{"compound": "Mg₁₈Zn₁₈TeSe₁₇S₁₈", "space_group": "P3m1, trigonal", "method": "r²SCANh", "theoretical E_g [eV]": 3.05}
{"compound": "(100)-oriented NaInGe₂O₆ surface", "space_group": "C2/c, monoclinic", "method": "r²SCAN", "remark": "perhaps lowered by a distortion", "surface formation energy [J m-2]": 1.11}
{"compound": "V₃Sb₄", "space_group": "C2/m, monoclinic", "method": "r²SCAN+rVV10", "shear modulus [GPa]": 57, "modulus of elasticity in tension [GPa]": 140}
{"compound": "Sr₂SnO₄ (strontium orthostannate)", "space_group": "P4₂/ncm, tetragonal", "method": "DD-RSH-CAM", "theoretical electronic band gap from the dielectric-dependent range-separated hybrid DD-RSH-CAM [eV]": 6.20, "experiment": "Sr2SnO4 (Cmce): optical gap 4.6 eV (roughly, at an unstated temperature, by optical absorption)"}
{"compound": "CdZnS₂", "space_group": "P4̄m2, tetragonal", "method": "HSE06", "theoretical E_g [eV]": 2.59}
{"compound": "SrS2", "space_group": "I4/mcm", "method": "HSE06 with spin-orbit coupling where it matters, at 300 K", "hole density-of-states effective mass (HSE06) [mₑ]": 0.67}
{"compound": "Ca₂SnO₄ (calcium orthostannate)", "space_group": "P4₁22, tetragonal", "method": "HSE06", "theoretical E_g (direct) [eV]": 4.67, "D_calc [g/cc]": 4.29, "ΔE vs. competing phases [meV per atom]": 27, "experiment": "Ca2SnO4 (Pbam): band gap 5.05 eV"}
{"compound": "HgCdTe2", "space_group": "P-4m2", "system": "interstitial Al", "method": "r²SCAN+rVV10", "V(host + one Al atom) − V(host) [Å³]": 37.4, "M_tot(host cell + one Al atom) − M_tot(host cell) [μ_B]": 0.00}
{"compound": "B20 PtAl", "space_group": "P2₁3, cubic", "method": "r²SCAN", "formation energy of the most stable exchange antisite pair [eV]": 3.29}
{"compound": "(011̄2)-oriented Ti₃ON surface", "space_group": "R3c, rhombohedral", "method": "LDA", "surface formation energy [J m-2]": 2.40}
{"compound": "Li₂MnN₂", "space_group": "P3̄m1, trigonal", "method": "r²SCANh", "theoretical E_g (direct) [eV]": 2.04, "D_calc [g/cc]": 3.94, "ΔE vs. competing phases [meV per atom]": -1}
{"compound": "MoCo", "space_group": "R3̄m, rhombohedral", "method": "r²SCAN", "bulk modulus B_0 [GPa]": 227}
{"compound": "(112̄)-oriented Pt₅Si₂ surface", "space_group": "C2/c, monoclinic", "method": "r²SCAN", "work function Φ [eV]": 5.33}
{"compound": "Li₄Sn₃O₈", "space_group": "P4₁32, cubic", "method": "a fit to the RPA's screening (on r²SCAN's bands)", "range-separation parameter μ [Å⁻¹]": 1.37}
{"compound": "TiW₇", "space_group": "P4/mmm, tetragonal", "method": "r²SCAN+rVV10", "enthalpy of formation [eV per atom]": -0.06}
{"compound": "MgNb₂Ru₃", "space_group": "P4/mmm, tetragonal", "method": "r²SCAN", "shear modulus [GPa]": 97, "modulus of elasticity in tension [GPa]": 247}
{"compound": "(0001)-oriented Mg₂B surface", "space_group": "P3̄m1, trigonal", "method": "PET-MAD, on structures that it relaxed and DFT didn't", "remark": "on the second side of (0001), next to Mg", "co-adsorption energy of neighbouring H₂O fragments from a machine-learning interatomic potential at its own optimised geometries [eV]": -2.82}
{"compound": "Hf₂PSe₂", "space_group": "R3̄m, rhombohedral", "method": "r²SCAN+D4", "volume [Å³/atom]": 22.2}
{"compound": "KC4ON3H2", "space_group": "P21/c", "method": "r²SCAN+rVV10", "enthalpy of formation [eV per atom]": -0.34}
{"compound": "(112)-oriented Ag₄O₃ surface", "space_group": "I4₁/amd, tetragonal", "method": "r²SCAN", "work function Φ [eV]": 5.55}
{"compound": "BaLaH₅", "space_group": "I4₁md, tetragonal", "method": "HSE06", "theoretical E_g [eV]": 2.53}
{"compound": "(111)-oriented Pb₃SnTe₄ surface", "space_group": "P4/mmm, tetragonal", "method": "r²SCAN+rVV10", "surface formation energy [J m-2]": 0.37}
{"compound": "NaPrF₄", "space_group": "P1, triclinic", "method": "r²SCAN+rVV10", "bulk modulus B_0 [GPa]": 75}
{"compound": "MoCrB2", "space_group": "Amm2", "method": "r²SCAN", "max. atomic moment [μ_B]": 1.49, "net magnetization [T]": 0.00, "magnitude of the spin polarization at the Fermi level [%]": 0.00, "E(lowest non-FM order) − E(FM) [meV per magnetic atom]": -65}
{"compound": "CdInAsS", "space_group": "R3m, rhombohedral", "method": "r²SCAN", "formation energy of the most stable exchange antisite pair [eV]": 0.66}
{"compound": "GaAl₄Sb₅", "space_group": "Imm2, orthorhombic", "method": "DD-r²SCANH with spin-orbit coupling", "DD-r2SCANH minimum direct gap minus fundamental gap [eV]": 0.30}
{"compound": "Zn₃WN₄", "space_group": "Pmn2₁, orthorhombic", "method": "r²SCAN+rVV10", "volume [Å³/atom]": 12.1}
{"compound": "calcite-type InBO3", "space_group": "R-3c", "system": "interstitial Cu", "method": "the study of a defect (r²SCAN, against HSE06's band edges, with one trapped carrier's self-interaction removed)", "ΔE_f of the defect at midgap under optimal growth conditions for its formation [eV]": 2.98, "E_f(Cu_i) at E_F = E_VBM + E_g/2 with μ_Cu at its elemental value [eV]": 2.98}
{"compound": "(100)-oriented LaPt₂Si₂ surface", "space_group": "P4/nmm, tetragonal", "method": "r²SCAN", "surface formation energy [J m-2]": 1.27}
{"compound": "CuPdS₂", "space_group": "P4₂/mmc, tetragonal", "method": "HSE06", "theoretical E_g [eV]": 0.00}
{"compound": "GdRh₂Zn", "space_group": "P4/mmm, tetragonal", "method": "r²SCAN", "enthalpy of formation [eV per atom]": -0.64}
{"compound": "CaSn(BO3)2", "space_group": "R-3", "system": "start: r²SCAN", "method": "GW (G₀W₀@r²SCAN)", "theoretical E_g [eV]": 7.03}